{"compound": "hexagonal CuSbYb", "space_group": "P63/mmc", "system": "spin polarisation off", "method": "r2SCAN", "bulk modulus [GPa]": 63}
{"compound": "cubic V", "space_group": "Im-3m", "method": "PBE", "bulk modulus [GPa]": 184, "measured": "bulk modulus 163 GPa (polycrystal, ultrasonic pulse-echo)"}
{"compound": "tetragonal In2NiTe4", "space_group": "I4/m", "method": "r2SCAN", "bulk modulus [GPa]": 22}
{"compound": "rhombohedral BiTe3Tl3", "space_group": "R3m", "method": "r2SCAN+rVV10", "bulk modulus [GPa]": 20}
{"compound": "SmMnCoSiC", "space_group": "Cmc21", "method": "r2SCAN", "bulk modulus [GPa]": 128}
{"compound": "Pd2HgSb2", "space_group": "P63/mmc", "method": "r2SCAN+rVV10", "bulk modulus [GPa]": 101}
{"compound": "cubic MnPtSb", "space_group": "F-43m", "method": "r2SCAN", "bulk modulus [GPa]": 118}
{"compound": "tetragonal AgInTe4Zn2", "space_group": "I-42m", "method": "r2SCAN+rVV10", "bulk modulus [GPa]": 48}
{"compound": "triclinic Ag2CuTe2Tl", "space_group": "P-1", "method": "r2SCAN+rVV10", "bulk modulus [GPa]": 38}
{"compound": "tetragonal As2CuFeNa", "space_group": "I-4m2", "method": "r2SCAN", "bulk modulus [GPa]": 32}
{"compound": "tetragonal GeMnO6Te", "space_group": "P42nm", "method": "r2SCAN", "bulk modulus [GPa]": 202}
{"compound": "SrThZn4Ge4", "space_group": "P4/mmm", "method": "r2SCAN+rVV10", "bulk modulus [GPa]": 66}
{"compound": "florenskyite (FePTi)", "method": "PBE", "bulk modulus [GPa]": 217}
{"compound": "monoclinic AgAuO2Pb", "space_group": "C2/c", "method": "r2SCAN+rVV10", "bulk modulus [GPa]": 61}
{"compound": "tetragonal NaSbZn", "space_group": "P4/nmm", "method": "r2SCAN", "bulk modulus [GPa]": 34}
{"compound": "Li5CaYbBi3", "space_group": "I4mm", "method": "r2SCAN+rVV10", "bulk modulus [GPa]": 35}
{"compound": "tetragonal Ag2EuRbTe4", "space_group": "P4mm", "method": "r2SCAN+rVV10", "bulk modulus [GPa]": 35}
{"compound": "tetragonal HgPt2Zn", "space_group": "P4/mmm", "method": "r2SCAN", "bulk modulus [GPa]": 175}
{"compound": "hexagonal B4Sc3Zn", "space_group": "P-6m2", "method": "r2SCAN", "bulk modulus [GPa]": 129}
{"compound": "tetragonal HgPo4SiTl2", "space_group": "I-42m", "method": "r2SCAN+rVV10", "bulk modulus [GPa]": 27}
{"compound": "cubic BeCs2O4Si", "space_group": "F-43m", "method": "r2SCAN+rVV10", "bulk modulus [GPa]": 110}
{"compound": "Ba2CePaO6", "space_group": "C2/m", "method": "r2SCAN", "bulk modulus [GPa]": 115}
{"compound": "orthorhombic H6LuNi2Zr", "space_group": "Amm2", "method": "r2SCAN", "bulk modulus [GPa]": 138}
{"compound": "RuBe", "space_group": "P63/mmc", "method": "r2SCAN", "bulk modulus [GPa]": 239}